formula & space group & system & method & remark & volume per atom [Å³/atom] & experimental value \\
\hline
cubic Cr$_4$MoZn & F$\bar{4}$3m & - & r²SCAN & - & 12.6 & - \\
monoclinic AsBa$_2$BiZn & P2$_1$/m & -3% biaxial strain in the (010) plane & r²SCAN & - & 34.7 & - \\
tetragonal Au$_2$CoSn & P4/mmm & - & LDA & - & 16.6 & - \\
cubic Ag$_2$Yb & Fd$\bar{3}$m & - & PBEsol & - & 20.3 & Ag2Yb (Imma): volume = 22.93 Å³/atom (diffraction) \\
tetragonal Ca$_2$O$_5$Ti$_2$ & P4/mmm & - & MACE-MPA-0 (machine-learned potential) & - & 12.5 & - \\
rhombohedral CdPbSSe & R$\bar{3}$m & - & r²SCAN & - & 24.6 & - \\
orthorhombic Al$_5$Ir$_6$Li & Cmmm & +1.5% uniaxial strain along [001] & r²SCAN & - & 13.3 & - \\
monoclinic CoPd$_2$Si$_4$Zr & Pm & - & PBEsol & - & 14.5 & - \\
Sc4Te3Se & Cmmm & Imma order with 42% unlike pairs & PET-MAD-S 1.6 (machine-learned potential) & - & 24.1 & - \\
rhombohedral FeLu$_3$MnO$_{14}$Sb$_3$ & R$\bar{3}$m & - & r²SCAN & not the ground state & 12.1 & - \\
orthorhombic Al$_3$As$_5$Ga$_4$P$_2$ & Imm2 & at 3 GPa & HSE06 & - & 21.3 & - \\
hexagonal HfSb & P6$_3$/mmc & - & PBEsol & - & 23.6 & - \\